Formula; Space group; Case; Functional; Calculated band gap Eg [eV]; experiment
Hf2In2C; R-3m; -; v2-sregTM; 0.00; -
InGaPAs; Pm; -; DFT-HSE06; 1.10; -
ordered Ga0.75Al0.25N; P3m1; -; HSE06@PBE; 3.58; Ga0.75Al0.25N (alloy, amorphous): optical gap = 4.1 eV (film, from transmission cutoff near 300 nm, UV-visible transmission)
Ca2CuO3; Immm; under an applied pressure of 15 GPa; DFT-r2SCAN; 0.00; Ca2CuO3 (Immm) at ambient pressure: band gap = 1.7 eV (electron spectroscopy)